Computed values

the rock-salt TiN(001) / L12 Al3Sc(111) junction, listed from the bottom up, matched at 10:3 surface cells, strained by up to 1.8%, close-packed rows parallel | PBEsol + Landauer transport (remark: the same calculation in r2SCAN missed its lab check on sharp joins of pure metals; an idealized interface) | specific resistance 2.74 fΩ m² | mean electron reflectivity (incidence from the lower TiN) 78.2 % | average electron reflection probability on incidence from the upper Al3Sc 55.1 % | Landauer G/A 0.2437 ×10¹⁵ S/m²
dissociation of adsorbed HBr into adsorbed Br and H on Si-terminated tetragonal WSi2(112) | RPBE//rev-vdW-DF2 (remark: not checked against measurements) | reaction energy with each species adsorbed separately -1.88 eV
gas-phase dissociative ionization e⁻ + Te(iPr)Cl → Te(iPr) + Cl⁺ + 2 e⁻ | CCSD(T)//ωB97X-D3(BJ) (remark: not checked against measurements; a structure keeps a stray imaginary mode) | 0 K thermochemical limit for the reaction 15.55 eV
otherwise bare Al0.25Ga0.75N(10-10), reaction CH3* + H* → CH4(g) (recombinative desorption) at two bonded surface atoms (Ga-CH3 and N-H), 1.29 nm² slab cell | HSE06-D3(BJ)//r²SCAN+rVV10 (remark: r2SCAN+rVV10 missed its lab check on barriers; one random arrangement of the alloy) | activation barrier 2.46 eV | reverse activation energy from the adsorbed products 0.99 eV
low-density amorphous structure of InGaZnO4 at 5.24 grams per cubic centimetre, O atom (bonded to 1 In and 3 Zn; 3.14 Å from the defect) at an O vacancy holding one H (charge +1; as H on metal; the missing O was bonded to 2 In and 2 Zn; nearest metals Zn at 1.7 Å, In at 2.3 Å, Zn at 2.4 Å, In at 2.8 Å and Zn at 4.3 Å) | r2SCAN meta-GGA (remark: such values missed their lab check; a learned potential made the glass; includes a lasting rearrangement of the glass) | ¹⁷O quadrupole coupling constant (C_Q) 3.11 MHz | asymmetry parameter of the nuclear quadrupole interaction 0.88
NiCuSb2 (space group P-3m1, no. 164) | r2SCAN meta-GGA | lattice parameter along the a axis 4.063 Å | unit-cell parameter c 5.1103 Å; vs measured: a = 4.057, c = 5.134 Å (300 K, synchrotron powder XRD)
step in which adsorbed MoO2I2 and adsorbed Al react to give adsorbed MoO2I and adsorbed AlI on Mo(321) | rev-vdW-DF2 (remark: this method puts whole depositions too far uphill) | reaction energy with each species adsorbed separately 0.18 eV
a-Al2O3 with a surface OH coverage of 7.2 per nm², reaction Si(nBu)(OH)3 → C4H11O3Si* + H* (by O-H scission; Si(nBu)(OH)3 = butyltrihydroxysilane), lateral cell area 1.11 nm², under 10 Pa of gas | transition-state theory on HSE06-D3(BJ)//r²SCAN+rVV10 (remark: r2SCAN+rVV10 missed its lab check on sticking probabilities; crowded by its periodic images; one patch of a glass that a learned potential made; the slab has a lower form) | log10(k/s⁻¹) from the adsorbed state at 250 °C 9.1
the aqueous conversion of [WO2(H2PO4)(OH)(H2O)2] (distorted octahedral, singlet, ligand bound by 1 phosphoryl O, protonated at phosphoryl O ×2) to [WO2(H3PO4)(OH)2(H2O)] (octahedral, singlet, ligand bound by 1 phosphoryl O, protonated at phosphoryl O ×3), balanced by liquid water; ligand, in any protonation state: phosphate | ωB97M-V/SMD//B3LYP-D4 with no outer waters (remark: not checked against measurements) | standard Gibbs free energy change at 25 °C 7.6 kJ mol⁻¹
amorphous In_5Ga_1Zn_3O_x | TASK (remark: a learned potential made the glass; not checked against measurements) | mean me* 0.258 mₑ
reaction cyclo[C(C)CHCHCHCH]* → CHCHCHC(C)CH* on Ni-terminated δ-Ni2Si(100) (axes b < a < c) | harmonic transition-state theory on rev-vdW-DF2 (remark: this method missed its lab check on barriers) | log10 k_fwd (s⁻¹) at 200 °C -3.0 | log10 k_fwd (s⁻¹) at 300 °C -0.2 | log10 k_fwd (s⁻¹) at 400 °C 1.8 | log10(k_rev/s⁻¹) at 300 °C 6.5
SiO2 (amorphous, free surface OH: 1.4 nm⁻²), etch step (*O)2SiF2 + HCl(g) → (*O)SiClF2 + *OH (HCl breaking the Si-O back bond; once the site has reacted with 1 HF), at the Si atom initially bonded to two F (1.58, 1.58 Å) and two O (1.59, 1.60 Å), 1.60 Å bond cleaved, 1.45 nm² surface cell | r²SCAN+rVV10 (remark: one patch of a glass that a learned potential made; one site of one small amorphous model; the surface is metastable, as it has a lower form; charges from the smooth valence density) | AIM atomic charge of the reacting O at the TS geometry -1.56 e | AIM atomic charge of the reacting Si at the TS geometry 3.23 e | AIM atomic charge of the reacting Cl at the TS geometry -0.64 e | AIM atomic charge of the reacting H at the TS geometry 0.61 e
gaseous In(EtCp)Me2⁻, doublet, rearranged, anion of: (ethylcyclopentadienyl)dimethylindium | ωB97X-D3(BJ) | net atomic charge of indium in the Hirshfeld scheme 0.22 e | Hirshfeld Nα − Nβ for the In atom 0.68
TiCl4 on the hydroxylated (-111) facet of monoclinic-phase HfO2 bearing both terminal (2.3 nm⁻²) and bridging (2.3 nm⁻²) OH, non-dissociative adsorption, θ = 0.76 nm⁻² | RPA+rSE@PBEsol//r²SCAN+rVV10 (remark: not checked against measurements; a bond of the surface opens) | E_ads (negative for stable adsorption) -2.44 eV
rhombohedral antimony tritelluride, interstitial Cu (Cu_i) | HSE06 hybrid DFT (remark: a lower state may be missing; this method missed its lab check) | highest stable charge state 1 e | lower end of the stable charge-state range 0.00 e
asymmetric Σ3 (552)//(112) tilt boundary about [1-10] in BCC Ta | GGA-PBEsol (remark: not checked against measurements; may depend on the cell's size) | W_sep 4.60 J m⁻²
interstitial O in a stack of amorphous HfO2 between Ti3AlC(001) electrodes, 4.0 Å inside the electrode from interface 1, 7.2×10¹³ per cm² | HSE06 hybrid DFT (remark: one site in one model; run without spin) | net atomic charge of O from Bader analysis -1.67 e
model native oxide of W: a-WO3, 4.1 OH nm⁻², reaction RuCp2 → Ru(C5H5)* + C5H5* (RuCp2 = bis(cyclopentadienyl)ruthenium), lateral cell area 1.46 nm², under 10 Pa of gas | transition-state theory on rev-vdW-DF2//r²SCAN+rVV10 (remark: this method missed its lab check on sticking probabilities; an upper limit; from a constrained structure, not a true saddle; one patch of a glass that a learned potential made; with estimated vibrations) | log10(k/s⁻¹) from the adsorbed state at 250 °C -21.4
amorphous In-Ga-Zn oxide (In:Ga:Zn = 1:4:1), Ga atom (bonded to 5 O; 2.73 Å from the defect) at interstitial H (charge +1; as a hydroxyl; nearest metals Ga at 2.5 Å, Ga at 2.5 Å, Ga at 2.7 Å, Ga at 2.7 Å and Ga at 2.8 Å) | r2SCAN meta-GGA (remark: such values missed their lab check; a learned potential made the glass) | ⁷¹Ga quadrupolar coupling constant C_Q 11.9 MHz | asymmetry parameter of the nuclear quadrupole interaction 0.59
reaction HCl* + O* → OH* + Cl* on Al-terminated γ-TiAl(110) | harmonic transition-state theory on rev-vdW-DF2 (remark: this method missed its lab check on barriers) | lg(kf/s⁻¹) at 200 °C, site-normalised, unit coverages 11.0 | lg(kf/s⁻¹) at 300 °C, site-normalised, unit coverages 11.1 | lg(kf/s⁻¹) at 400 °C, site-normalised, unit coverages 11.2
β-gallia (space group C2/m, no. 12), Li on the Ga site complexed with interstitial H (Li_Ga–H_i), charge +1, at a 4-fold site of Ga, Cs symmetry, local vibrational mode: the highest of 2 found about its light atoms, mainly a stretch of O-H | PBEsol at r²SCAN's lattice (remark: further local modes may be missing) | ω_harm 3490 cm^-1
Si-Ge bond breaking by H2O in the water-solvated Si(GeH3)2(OH)-GeH3 cluster model of SiGe, 3 additional explicit water molecules, pure water, associative mechanism | r²SCAN-D4/SMD//B3LYP-D4 (remark: this method missed its lab check; in ωB97M-V/SMD it lies below a neighboring minimum, so is no barrier from that side) | Gibbs energy of activation for TS1 measured from the separated reactants (Si-O formation and H transfer, 25 °C) 69.7 kJ mol⁻¹ | fourth transition-state free energy with respect to infinitely separated reactants (hydrogen transfer, 25 °C) 54.0 kJ mol⁻¹
AlMe2Cl adsorbed on Pt(111), with a quarter layer of O in fcc hollows (2×2), non-dissociative adsorption, θ = 0.94 nm⁻² | r²SCAN+rVV10 (remark: at best metastable, as a reacted form is lower in r2SCAN+rVV10) | shortest Cl_ads–Pt_surf bond distance 2.43 Å | shortest Al_ads–O_surf bond distance 1.85 Å | largest Δr(Al–Cl) upon adsorption 0.227 Å | largest Δr(Al–C) upon adsorption 0.011 Å
reaction CoCp(CO)2(g) + 2 SiH4(g) → CoSi2(s) + CpH(g) + 2 CO(g) + 7/2 H2(g) | optB88-vdW//rev-vdW-DF2 (remark: this method missed its lab check, putting depositions too far uphill) | ΔE_elec of reaction 0.20 eV | Gibbs reaction energy at 200 °C, all gases at 1 bar each -1.96 eV | Gibbs reaction energy at 300 °C, all gases at 1 bar each -2.38 eV | Gibbs reaction energy at 400 °C, all gases at 1 bar each -2.80 eV
clean RuAl(110) surface, surface Ru atom (bonded to 6 Al and 4 Ru, and to N of the adsorbate; 0.3 Å above the adsorbate-free surface's top heavy atom; one of 2 alike) beside intact adsorbed Ta(NMe2)5, adsorbed at an areal density of 1.00/nm² | RPBE ΔSCF on r²SCAN+rVV10 geometries (remark: its lab check passed, but had no case like this; its calibration, in a metal, may not carry over; at best metastable, as a reacted form is lower) | BE(Ru 3d5/2) relative to the Fermi edge with single-line experimental calibration 279.03 eV
gas-phase ion-pair formation e⁻ + SnMe2I → SnMe2⁺ + I⁻ + e⁻ | CCSD(T)//ωB97X-D3(BJ) (remark: not checked against measurements) | 0 K thermochemical limit for the reaction 6.57 eV
CF2 adsorbed on Ru(0001) | RPBE//rev-vdW-DF2 (remark: the same calculation in rev-vdW-DF2 missed its lab check) | formation energy relative to HF(g), CH4(g) and H2(g) 2.74 eV
HfZrO4 (space group Cmmm), Mg on Hf's site | DD-RSH-CAM | highest stable charge state 2 e | lower end of the stable charge-state range -2 e
amorphous In-Ga-Zn oxide (In:Ga:Zn = 1:1:2), O atom (bonded to 1 In, 1 Ga and 1 Zn; 3.66 Å from the defect) at interstitial H (charge +1; as a hydroxyl; nearest metals Ga at 2.4 Å, Zn at 2.5 Å, Ga at 3.2 Å, In at 3.3 Å and In at 3.6 Å) | HSE06 on r²SCAN geometries (remark: such values missed their lab check; a learned potential made the glass) | ¹⁷O quadrupole coupling constant (C_Q) 4.41 MHz
zinc-blende ZnSe (space group F-43m), Be on Zn's site, neutral, 1e20 defects/cm³ | r²SCAN + T-matrix and Boltzmann transport (remark: this method missed its lab check; a lower structure may have been missed; this charge state may not be the stable one) | kL (T = 200 K) 23.5 W/(m·K) | kL (T = 400 K) 11.4 W/(m·K) | kL (T = 600 K) 7.29 W/(m·K)
N(CH3)2 overlayer on Ti5Si3(0001) with both Si and Ti exposed, simulation cell of 1.44 nm² in the surface plane | r²SCAN+rVV10//rev-vdW-DF2 (remark: not checked against measurements; run without spin, with rev-vdW-DF2's change with spin added; the program warned about an electronic state) | coverage-dependent average formation energy per adsorbate, θ = 0.7 nm⁻², relative to CH4, NH3 and H2 in the gas phase 0.31 eV | coverage-dependent average formation energy per adsorbate, θ = 1.4 nm⁻², relative to CH4, NH3 and H2 in the gas phase 0.33 eV | coverage-dependent average formation energy per adsorbate, θ = 2.1 nm⁻², relative to CH4, NH3 and H2 in the gas phase 0.41 eV | coverage-dependent average formation energy per adsorbate, θ = 2.8 nm⁻², relative to CH4, NH3 and H2 in the gas phase 0.62 eV | coverage-dependent average formation energy per adsorbate, θ = 3.5 nm⁻², relative to CH4, NH3 and H2 in the gas phase 0.76 eV | coverage-dependent average formation energy per adsorbate, θ = 5.6 nm⁻², relative to CH4, NH3 and H2 in the gas phase 1.39 eV
H-covered AlN(0001), reaction SiH4(g) + H* → SiH3* + H2(g) (exchange with a surface group; the molecule's H atom bonds to the surface group's H atom, and the rest of the molecule stays on the surface) at a surface Al atom, H on three top atoms in four, 1.00 nm² cell | transition-state theory on RPBE//r²SCAN+rVV10 (remark: not checked against measurements) | log10 of the rate in s⁻¹ per unoccupied site for gas-phase reactant at 1 Torr crossing the barrier at 1100 °C 0.1 | log10 of the rate in s⁻¹ per unoccupied site for gas-phase reactant at 1 Torr crossing the barrier at 1350 °C 0.7 | log10 of the rate in s⁻¹ per unoccupied site for gas-phase reactant at 1 Torr crossing the barrier at 1600 °C 1.1